Computed values

DFT-HSE06 gives Ta2PdAu3 (P4mm) a V/N of 16.8 Å³ per atom.
HSEsol gives Nb3Rh (Fm-3m) (remark: without LO-TO splitting) a maximum zone-center phonon frequency (no LO-TO splitting) of 241 1/cm.
MACE-MPA-0 (machine-learned potential) gives CaZnCu (P4/nmm) a VRH shear modulus G of 17.65 GPa, an E_VRH of 45.99 GPa, an elastic stiffness c11 of 62.38 GPa, an elastic stiffness c12 of 20.21 GPa, an elastic stiffness c13 of 33.91 GPa and an elastic stiffness c33 of 49.46 GPa.
In the lab, unstrained PdTe2 (P-3m1) shows a volume of 23.90 Å³/atom (113 K, diffraction). DFT-HSE06 gives palladium ditelluride (P-3m1) (-2% uniaxial strain along [11-20]) a V/N of 24.3 Å³ per atom.
DFT-PBEsol predicts that CsMgSbBr6 (P312) has a static k value of 8.8.
DFT-r2SCAN gives YAuCuSi2 (I-4m2) a ΔE_f of -0.63 eV/atom.
optB88-vdW predicts that Mg2AuAg (P4/mmm) has a ΔE_f of -0.44 eV/atom.
BEEF-vdW predicts that Sc2CuAl3 (R-3m) has a theoretical band gap of 0.00 eV.
As measured, Ca2PI (R-3m) has a volume of 29.75 Å³/atom (diffraction). PET-OMat-S (machine-learned potential) predicts that Ca2PI (P-3m1) has a V/N of 30.9 Å³ per atom.
MACE-MPA-0+D3(BJ) (machine-learned potential) gives BaB2HfO6 (R-3) (+1% uniaxial strain along [11-20]) a strain energy of 0.690 meV atom⁻¹ and a longitudinal stress in uniaxial tension (+) or compression (−) of 1.696 GPa.
DFT-HSE06 gives Si3GeSn2 (I-4m2) a theoretical minimum direct band gap of 0.859 eV.
Experimentally, P2S3 (phase not stated) has a formation enthalpy of -19.2 kcal/mol, or -0.167 eV/atom (relative to white phosphorus). r2SCAN+D4 predicts that P2S3 (Pnma) (remark: doubtful: it includes the strain energy of another functional's geometry) has a ΔE_f of -0.09 eV/atom.